Computed values

Compound & Symmetry & System & Method & Remark & Result & expt. \\
\hline
cubic stannous telluride & - & uniaxial strain ∥ [001]: -2.4% & r2SCAN & - & V/N 31.6 Å³ per atom & unstrained SnTe (Fm-3m): volume 31.11 Å³/atom (diffraction) \\
ZrRuFeSi & #216 & - & B1WC & - & computed electronic band gap 1.49 eV & - \\
Ti5VC2 & Pm & - & PBEsol & - & mean distance between the vanadium site and the 2 closest atoms 1.983 Å & - \\
Ca5N2SeS & Cm & - & SevenNet-0+D3(BJ) (machine-learned potential) & - & V/N 20.9 Å³ per atom & - \\
Ta₂FeSi₂ & #127 & 6 GPa & r2SCAN & - & unit-cell parameter a 5.842 Å; lattice constant c 4.030 Å; ρ_calc 11.44 g/cm³; avg. NN distance rNN 2.381 Å; minimum first-shell distance around Fe 2.250 Å; maximum distance from Fe to its first-shell neighbors 2.250 Å & - \\
Cr₅Mn & #65 & - & PBEsol & - & V/N 11.0 Å³ per atom & - \\
C₄Cl₃CoO₄Ge & #146 & - & HISS & - & computed smallest valence-to-conduction band gap at the same k-point 5.417 eV & - \\
C14H14N4O4 & P-1 & - & rVV10 & doubtful & CBM effective mass 3.80 mₑ & - \\
Ta₂Cr₃Fe & #166 & - & LDA & - & magnetic moment per atom 0.00 μB per atom & - \\
zinc carbodiimide (ZnCN₂) & #166 & - & PET-OMAD-S (machine-learned potential) & - & Voigt–Reuss–Hill shear modulus 28.19 GPa; E_VRH 78.31 GPa; elastic constant C11 149.0 GPa; elastic constant C12 68.31 GPa; elastic constant C13 83.24 GPa; elastic constant C33 390.1 GPa & - \\
Sn₄Pb₂S₃Te₃ & #10 & - & SevenNet-l3i5 (machine-learned potential) & - & V/N 30.1 Å³ per atom & - \\
ZrVS₃Se & #6 & ε = +1.5% along [010], all other strain components zero & HISS & doubtful: the cells may be in different spin or electronic states, so their differences needn't come from the stated change & largest atomic spin magnetic moment 1.188 Bohr magnetons & - \\